DFT results

PET-OMat-S (machine-learned potential) run on Nb3CrAl2C2 (P3m1) finished: bulk modulus B = 160 GPa
r2SCAN run on delafossite copper(I) gallium oxide, applied [11̄00]–[0001] shear of +2.25% finished: m_e* = 0.48 mₑ
r2SCAN run on Pb₃ZrTi₂O₉ (P4/mmm), P = 3 GPa finished: direction-averaged hole mass m_h (harmonic mean) = 0.454 mₑ
PBEsol run on LaAlTa₂O₈ (P2) finished: ⟨d_NN⟩ (La site, 6-fold coordination) = 2.353 angstrom
HSE06 run on wurtzite ZnO (P63mc) finished: m_e* = 0.24 mₑ [observed: electron mass 0.24 m_e (298 K)]
PBEsol run on LiPtNiGa (F-43m) (remark: without LO-TO splitting) finished: top zone-centre optical mode = 465 1/cm
PBEsol run on Rh₆CuNiAl₄ (I4/mmm), (001) biaxial strain, ε = -2.4% finished: relative change in the (001) interplanar spacing = 3.055 %
PBEsol run on KScSe₂ (P3m1) (remark: doubtful: the cell is unstable against strain in DFT) finished: c11 = 66.28 GPa, c12 = 23.39 GPa, c13 = 21.32 GPa, c33 = 90.65 GPa, c44 = -22.86 GPa
optB88-vdW run on Hf₂MoAs₆ (C222) (remark: doubtful) finished: DOS near E_F (about ±0.2 eV) = 0.543 states/eV per atom
PET-OMat-S (machine-learned potential) run on TaPdHg2 (P4/mmm) finished: E_form = 0.34 eV per atom
LDA run on AgLuS2 (R-3m) (remark: doubtful) finished: direction-averaged hole mass m_h (harmonic mean) = 0.334 mₑ
HSE06+D3 run on N (C2/c), at 6 GPa finished: calculated minimum direct band gap = 9.004 eV, direction-averaged hole mass m_h (harmonic mean) = 3.120 mₑ [observed: N2 (Pa-3): optical gap 8.5 eV (film, 6 K, VUV absorption)]
PBEsol run on GaAl₃BP₅ (R3m), (101̄0) biaxial strain, ε = -1% finished: m_e* = 0.22 mₑ
r2SCAN run on Y2C3N6 (C2/m), +2.4% biaxial strain in the (001) plane (remark: doubtful) finished: direction-averaged hole mass m_h (harmonic mean) = 1.564 mₑ
PBE0 run on Li₇VO₆ (R3) finished: calculated minimum direct band gap = 3.970 eV
r2SCAN run on Fe₂NiSn (P4/mmm) finished: magnetization M = 1.41 μB per atom
r2SCAN run on Hf₄ZrMn₅ (P4/mmm), FM ordering finished: magnetization M = 0.28 μB per atom
HSE06 run on Cd₆STe₅ (P3m1) finished: calculated band gap = 1.20 eV
r2SCAN run on cubic sodium metaniobate, P = 2 GPa (remark: doubtful) finished: direction-averaged hole mass m_h (harmonic mean) = 1.579 mₑ
LC-ωPBE run on C₅H₉NO₃S (P1) finished: calculated minimum direct band gap = 11.56 eV
rev-vdW-DF2 run on Ge₂Bi₂S₂Te₃ (R3m), (0001) biaxial strain, ε = -1.6% finished: atomic volume = 28.2 Å³/atom
r2SCAN run on Ti₄NiRh (P4/mmm), (001) biaxial strain, ε = -3% finished: atomic volume = 14.6 Å³/atom
LAK run on Fe₂CrCSn (P4/mmm) finished: magnetization M = 1.42 μB per atom
SevenNet-0 (machine-learned potential) run on IrRu₇ (Fm3̄m) finished: E_form = -0.01 eV per atom
PBEsol run on Sr₅Pt₂Sn (I4/mcm) finished: calculated band gap = 0.00 eV
MS1 run on MgSc₂N (P6₃/mmc), (0001) biaxial strain, ε = -1.5% finished: DOS near E_F (about ±0.2 eV) = 0.897 states/eV per atom
WC run on antiperovskite Ca3SnO (Pm-3m), at 0.5 GPa finished: calculated band gap = 0.00 eV
PBEsol run on Mo₂IrAg₂Pt₃ (Pmm2), -1% [001] uniaxial strain finished: atomic volume = 15.1 Å³/atom
r2SCAN run on lead(II) zirconate (PbZrO₃) (Amm2) finished: photon energy at which the absorption coefficient reaches 10 μm⁻¹ = 4.255 eV, R(589 nm) = 17.70 %, index of refraction at 589 nm = 2.453, k at 589 nm = 0.000, index of refraction at 193 nm = 2.573, k at 193 nm = 2.038 [observed: PbZrO3 (Pbam): refractive index 2.18 (at 589 nm, middle principal value)]
SevenNet-l3i5 (machine-learned potential) run on MgCrRh₄Ga₂ (P4/mmm) finished: E_form = -0.54 eV per atom
PBEsol run on La2FeCoO6 (R-3), -1.5% uniaxial strain along [0001] finished: atomic volume = 11.1 Å³/atom
HSE06+BSE run on Ag₂SnCl₆ (R3̄) finished: E_b^exc of the direct-exciton ground state = 0.891 eV, energy of the lowest optically active exciton = 2.665 eV